Q: What does MACE-MPA-0 (machine-learned potential) give for the tetragonal NbCo₄Al₅ (110) surface in P4/mmm (6.0 Å film)?
A: The surface energy γ is 2.00 J/m^2.

Q: What does HSE06 give for the cubic YScAgCu (110) surface in F4̄3m (4.8 Å film)?
A: The theoretical VBM–CBM gap is 0.00 eV.

Q: What does HSE06 give for the rhombohedral Bi₂SbTe (101̄0) surface in R3̄m (6.6 Å film)?
A: The E_vac − EF is 4.49 eV.

Q: What does LDA give for Ba_Cs (10-fold site) in triclinic CsPH in P1 (1 in 12) (remark: doubtful: it includes the strain energy of another functional's geometry)?
A: The ΔE_sub is 0.01 eV.

Task: estimate the HSE06 result for tetragonal Mg₃TaIr₄ in P4/mmm.
Answer: average DOS within approximately ±0.4 eV of the Fermi level 0.189 states/eV per atom

Q: What does PBEsol give for the (11-20) surface of FrRhF6 in R-3 (8.0 Å film)?
A: The total magnetic moment per atom is 0.25 μB per atom.

Q: What does rVV10 give for a 2D form of monoclinic ordered Sn₀.₅Ge₀.₅Se in P2₁/m (1 layer)?
A: The E_vac − E_VBM is 4.68 eV.

Q: What does LDA give for Pb substituting for In in Ca2Zn2In in P4/mbm (1 in 6) (remark: doubtful: it includes the strain energy of another functional's geometry)?
A: The ΔE_sub is -0.11 eV.

Task: estimate the PBEsol result for Cd substituting for Ni in Ni3Si in Pm-3m (1 in 24).
Answer: average DOS within approximately ±0.4 eV of the Fermi level 0.491 states/eV per atom

Task: estimate the LDA result for trigonal In₃Ga₃P₅As in P3m1.
Answer: theoretical maximum bandgap in the neighbourhood of the Fermi energy 0.427 eV and theoretical electronic gap between occupied and empty levels 0.427 eV

Task: estimate the HSE06 result for Ta_Nb[0] (site 2 of 2) in trigonal VTaNbC₃ in P3m1 (48-atom cell, from the pure elements) (remark: doubtful: it includes the strain energy of another functional's geometry).
Answer: formation enthalpy -0.14 eV

Q: What does BEEF-vdW give for Pb substituting for Hf in 1T-HfTe2 in P-3m1 (1 in 9)?
A: The ΔE_sub is 2.60 eV.

Q: What does r²SCAN give for Pd8CuAuIn6 in I4/mmm?
A: The mean atomic volume is 16.8 Å3/atom.

Task: estimate the HISS result for a film, in (001) orientation, of Au₃Ag₆In₂ (about 10 Å thick (on the ordered crystal's own axes), with Co for the outermost Ag).
Answer: average DOS within approximately ±0.2 eV of the Fermi level 0.229 states/eV per atom, electron spin polarization in an energy window around EF -0.37 % and maximum local spin moment 1.944 Bohr magnetons

Q: What does HSE06 give for the (100) surface of Y3Pd in Pnma (3.5 Å film)?
A: The theoretical VBM–CBM gap is 0.00 eV.
Experimentally, bulk Y3Pd (Pnma) has a band gap of 0 eV (metallic, no gap).

Q: What does HSE06 give for cubic Ca₆TiO₈ in Fm3̄m?
A: The theoretical maximum bandgap in the neighbourhood of the Fermi energy is 5.189 eV and the theoretical electronic gap between occupied and empty levels is 5.189 eV.

Q: What does HSE06+D3(BJ) give for Cl_S (site 3 of 4) in trigonal WSnS₄ in P3̄m1 (1 in 24)?
A: The theoretical maximum bandgap in the neighbourhood of the Fermi energy is 0.387 eV and the theoretical electronic gap between occupied and empty levels is 0.000 eV.

Q: What does LDA give for rhombohedral Cu₂SnCl₆ in R3 (remark: doubtful)?
A: The hole effective mass (harmonic mean over directions) is 3.270 mₑ.

Task: estimate the r²SCAN result for Co_Mn[0] in a sheet of Mn₂CoO₆ (27-atom cell) (remark: not the ground state).
Answer: maximum local spin moment 2.700 Bohr magnetons

Task: estimate the PBEsol result for monoclinic Na₉Ag₃Sb₄O₁₆ in P2.
Answer: E_form -1.42 eV atom⁻¹

Task: estimate the r2SCAN+SOC result for the rhombohedral BaLa₃ (112̄0) surface in R3̄m (11.2 Å film).
Answer: average DOS within approximately ±0.2 eV of the Fermi level 1.655 states/eV per atom

Q: What does r²SCAN give for tetragonal Ta₅W₄Ru in P4/mmm?
A: The length of lattice vector a is 3.206 Å, the lattice parameter c is 16.14 Å, the D_calc is 17.43 g/cm^3, the average nearest-neighbour interatomic distance is 2.778 Å and the shortest interatomic contact is 2.768 Å.

Q: What does r2SCAN+D3(BJ) give for Zr5S2Se8 in C2/m?
A: The length of lattice vector a is 13.87 Å, the unit-cell edge length b is 3.764 Å and the lattice parameter c is 14.40 Å.

Q: What does HSE06 give for Br_Cl[0] in tetragonal Tl₂SeCl₂Br₄ in I4/m (36-atom cell, from the pure elements) (remark: doubtful: it includes the strain energy of another functional's geometry)?
A: The formation enthalpy is 0.25 eV.

Task: estimate the PBEsol result for orthorhombic Hf₂Sn in Cmcm.
Answer: theoretical VBM–CBM gap 0.00 eV

Task: estimate the r²SCAN result for Oᵢ[0] in 6H-perovskite Ba₃LaRu₂O₉ (30-atom cell, from the pure elements).
Answer: formation enthalpy 0.68 eV

Q: What does HSE06 give for a film, in (112̄0) orientation, of ScTlGeCl₆ (about 10 Å thick (on the ordered crystal's own axes), with F for the outermost Cl)?
A: The EA is 2.76 eV.

Q: What does r²SCAN give for Hf_Bi (6-fold site) in monoclinic ScBi₃O₆ in P2₁/c (1 in 12)?
A: The total magnetic moment per cell is 1 Bohr magnetons and the maximum local spin moment is 0.225 Bohr magnetons.

Task: estimate the PBEsol result for S_O (next to 1 Mn) in orthorhombic Sr₄RuMnO₈ in Cmmm (1 in 16) (remark: not the ground state).
Answer: average DOS within approximately ±0.4 eV of the Fermi level 0.310 states/eV per atom, total magnetic moment per cell 11.03 Bohr magnetons and maximum local spin moment 2.509 Bohr magnetons

Q: What does HSE06 give for the (100) surface of Pr2O2Te in I4/mmm (4.0 Å film)?
A: The total magnetic moment per atom is 0.80 μB per atom.

Q: What does LDA give for Ge_Si[0] (site 1 of 4) in monoclinic Ge₂Si in Cm (72-atom cell, Ge-rich) (remark: doubtful: it includes the strain energy of another functional's geometry)?
A: The formation enthalpy is 0.03 eV.

Task: estimate the r2SCAN+D3(BJ) result for monoclinic ordered Sn₀.₇₅Ge₀.₂₅SSe in Pm.
Answer: hole effective mass (harmonic mean over directions) 0.514 mₑ